Calculated properties

Task: estimate the r²SCAN result for O4PdSm2 (space group Cmce, No. 64) (remark: 4f moments left out).
Answer: net magnetic moment μ 0.00 Bohr magnetons per atom

Task: estimate the r²SCAN result for Ca2F2O2 (space group C2/m, No. 12).
Answer: cell volume per atom 13.1 Å^3/atom

Task: estimate the HSE06 result for BaFe2O12Se4 (space group P2/c, No. 13).
Answer: net magnetic moment μ 0.00 Bohr magnetons per atom

Task: estimate the r²SCAN+U result for CuMn2O5 (space group C2/c, No. 15).
Answer: shear modulus G 99 GPa and Young's modulus 253 GPa

Task: estimate the r²SCAN result for beta-PtO2 (space group Pnnm).
Answer: bulk modulus 237 GPa
In the lab, PtO2 (Pa-3) shows a bulk modulus of 314 GPa.

Q: What does r²SCAN give for Lu3Os4Si13 (space group Pm-3n, No. 223)?
A: The formation energy from the elements is -0.43 eV/atom.

Q: What does r²SCAN give for AlCuS4Zn2 (space group I-42m, No. 121)?
A: The formation energy from the elements is -0.98 eV/atom.

Task: estimate the r²SCAN result for Mg2SnGeN4 (space group Pmn21).
Answer: bulk modulus 148 GPa

Q: What does DD-RSH-CAM with spin-orbit coupling give for CaGa2O4 (space group C2, No. 5)?
A: The theoretical DD-RSH-CAM minimum direct gap minus fundamental gap is 0.00 eV.

Task: estimate the r²SCAN+U result for GeO9V3 (space group Cc, No. 9) (remark: the magnetic order is undecided).
Answer: net magnetic moment μ 0.08 Bohr magnetons per atom

Task: estimate the diffusion Monte Carlo on cohesion (with LDA's fixed nodes, against r²SCAN+rVV10) result for YAlTe3 (space group Ama2).
Answer: ΔE_coh (DMC − DFT) 0.05 eV/atom

Q: What does r²SCAN give for NiSi3Y (space group Cmmm, No. 65)?
A: The shear modulus G is 94 GPa and the Young's modulus is 226 GPa.